DFT results

Task: estimate the rev-vdW-DF2 result for Ag2MoTe4 (P-42m).
Answer: volume 31.7 Å³/atom

Q: What does r2SCAN give for BiInO3 (Pna21)?
A: The volume is 14.1 Å³/atom.
As measured, BiInO3 (Pna21) has a volume of 13.99 Å³/atom (diffraction).

Task: estimate the HSE06 result for ZrTiCo2Ge2 (Cm, monoclinic).
Answer: volume 14.5 Å³/atom

Task: estimate the SCAN result for cubic perovskite SrTiO3.
Answer: volume 12.0 Å³/atom
Measurements on SrTiO3 (Pm-3m) find a volume of 11.85 Å³/atom (diffraction).

Task: estimate the rVV10 result for TaNbMoS5Se (P1, triclinic).
Answer: volume 19.9 Å³/atom

Task: estimate the PET-OMat-S (machine-learned potential) result for Hf5Bi4 (I4/m, tetragonal).
Answer: volume 26.2 Å³/atom

Q: What does PBEsol give for Mg2ZrFeRh4 (P4/mmm, tetragonal)?
A: The volume is 14.8 Å³/atom.

Task: estimate the r2SCAN result for Nb2VIr5 (Amm2, orthorhombic).
Answer: volume 14.9 Å³/atom

Task: estimate the HSE06 result for FePtCo2Mn8 (Pm, monoclinic) (remark: doubtful: the cell isn't fully relaxed).
Answer: volume 15.2 Å³/atom

Task: estimate the PBEsol result for Hf2VZn (P4/mmm, tetragonal).
Answer: volume 17.3 Å³/atom

Q: What does SevenNet-l3i5 (machine-learned potential) give for CuNi2In (Cmcm, orthorhombic)?
A: The volume is 13.3 Å³/atom.

Q: What does r2SCAN give for Ti3GaAl2 (C2/m, monoclinic)?
A: The volume is 15.8 Å³/atom.

Task: estimate the PET-OMAD-S (machine-learned potential) result for CsMgTlTe2 (C2/m, monoclinic).
Answer: volume 38.7 Å³/atom

Q: What does PET-MAD-S 1.6 (machine-learned potential) give for MgAu2Zn5 (C2/m, monoclinic)?
A: The volume is 16.1 Å³/atom.

Q: What does r2SCAN give for NiPdGe (P-62m, hexagonal)?
A: The volume is 13.5 Å³/atom.

Q: What does rVV10 give for PbCdI4 (C2/m, monoclinic)?
A: The volume is 39.9 Å³/atom.

Q: What does HSEsol give for B19 VPt (Pmma)?
A: The volume is 13.5 Å³/atom.
Experimentally, VPt (P4/mmm) has a volume of 14.08 Å³/atom (diffraction).

Task: estimate the PBEsol result for IrB (Pnma, orthorhombic).
Answer: volume 11.1 Å³/atom

Task: estimate the r2SCAN result for Ti7Sn4 (R-3m, rhombohedral).
Answer: volume 18.9 Å³/atom

Task: estimate the PET-OMat-S (machine-learned potential) result for B2 YbIn.
Answer: volume 25.6 Å³/atom
In experiments on it, the volume is 27.60 Å³/atom (diffraction).

Task: estimate the r2SCAN result for Hf2NiGe2 (C2/m, monoclinic).
Answer: volume 16.3 Å³/atom

Task: estimate the PET-OMat-S (machine-learned potential) result for Be2Si2SbAs3 (C2, monoclinic).
Answer: volume 20.7 Å³/atom

Task: estimate the MEAM (force field) result for CoPt2 (I4/mmm, tetragonal).
Answer: volume 14.0 Å³/atom

Q: What does MACE-MPA-0 (machine-learned potential) give for Ca2Co3O5 (Cmmm)?
A: The volume is 12.4 Å³/atom.